| Compound | Symmetry | System | Functional | Remark | Result | observed |
|---|---|---|---|---|---|---|
| chalcopyrite silver thioaluminate | - | (1 1 0)-oriented surface, 8.0 Å film | PBEsol+D3(BJ) | doubtful: it includes the strain energy of another functional's geometry | surface energy per unit area 0.79 J m-2 | - |
| zinc-blende ZnSe | #216 | (1 1 0)-oriented surface, 8.0 Å film | PBE+D3 | - | surface energy per unit area 0.58 J m-2 | surface energy 0.6 J/m² ((110) face, fracture energy, fracture experiments) |
| wurtzite zinc telluride | #186 | (10-10)-oriented surface, 14.8 Å film | PBE | - | surface energy per unit area 0.21 J m-2 | ZnTe (F-43m): surface energy 0.56 J/m² ((110) face, fracture energy, fracture experiments) |
| Ti2CO2 | #119 | - | PBE+D3(BJ) | - | theoretical largest spacing between adjacent energy levels near the Fermi level 0.908 eV; theoretical gap between the highest occupied and lowest unoccupied levels 0.908 eV | - |
| hexagonal zinc monosulfide | - | (10-10)-oriented surface, 16.4 Å film | PBE | - | theoretical minimum direct energy gap 2.299 eV | bulk ZnS (P63mc): band gap 3.87 eV |
| NbRu2Al | #123 | - | PBE | - | cell volume per atom 14.8 A^3/atom | NbRu2Al (Fm-3m): volume 14.43 Å³/atom (diffraction) |
| NbSTe | #160 | nanosheet, 1 layer | PBE+D3(BJ) | - | ΔEf -0.67 eV atom⁻¹ | - |
| ZnPb | #221 | (1 1 0)-oriented surface, 7.8 Å film | PBE | - | work function φ 3.96 eV | - |
| Ta2NbSi6 | #21 | Ta_Nb⁰, 36-atom cell, from the pure elements | PBEsol | - | E_form 0.26 eV | - |
| PtSnMoSe6 | #146 | nanosheet, 1 layer | LDA | doubtful: it includes the strain energy of another functional's geometry | ΔEf -0.24 eV atom⁻¹ | - |
| InBAs2 | R3m | - | LDA | - | cell volume per atom 20.0 A^3/atom | - |
| HfSiO4 (hafnium(IV) silicate) | #65 | (0 1 0)-oriented surface, 9.8 Å film | PBE | - | theoretical energy band gap 1.20 eV | bulk HfSiO4 (amorphous): band gap 6.0 eV |